Computed values

tristrontium tungstate [#12]
functional: r2SCAN meta-GGA
computed electronic band gap: 3.35 eV

full-Heusler Co2GeMn, under biaxial strain of +0.8% in the (001) plane
functional: GGA-PBEsol
computed electronic band gap: 0.00 eV
experimental value: unstrained Co2GeMn (L21 Heusler, Fm-3m): band gap 0 eV (metallic, no gap)

GaNiZr4 [#124], under an applied pressure of 3 GPa
functional: DFT-LDA
computed electronic band gap: 0.00 eV

CdGeMg [#216], +2.25% [111] uniaxial strain
functional: GGA-PBEsol
computed electronic band gap: 0.00 eV

Ge2Rh2U [#139], +2.4% [100] uniaxial strain
functional: HSE12s
computed electronic band gap: 0.00 eV
experimental value: unstrained Ge2Rh2U (phase not stated): band gap 0 eV (a metal, no gap)

AgAuBa4N2Rh2 [#123], P4/mmm chemical order, 0% hetero-pairs
functional: r2SCAN meta-GGA
computed electronic band gap: 0.00 eV

GeIn2MgO8Tl2 [#8]
functional: HSE06 hybrid DFT
computed electronic band gap: 1.84 eV

Li3AgAl4O8 [R-3m]
functional: AM05
computed electronic band gap: 3.81 eV

Fe3MgO4 [#221], up-up-down spin configuration
functional: r2SCAN meta-GGA
computed electronic band gap: 0.00 eV

Bi2In5P2Sb [#5], under biaxial strain of +1.5% in the (001) plane
functional: SG4
computed electronic band gap: 0.00 eV

As4C5 [#161], under an applied pressure of 6 GPa
functional: HSE06 hybrid DFT
computed electronic band gap: 0.00 eV

cesium tetrafluoromanganate(II) [#139]
functional: DFT-LDA
remark: not the ground state
computed electronic band gap: 1.22 eV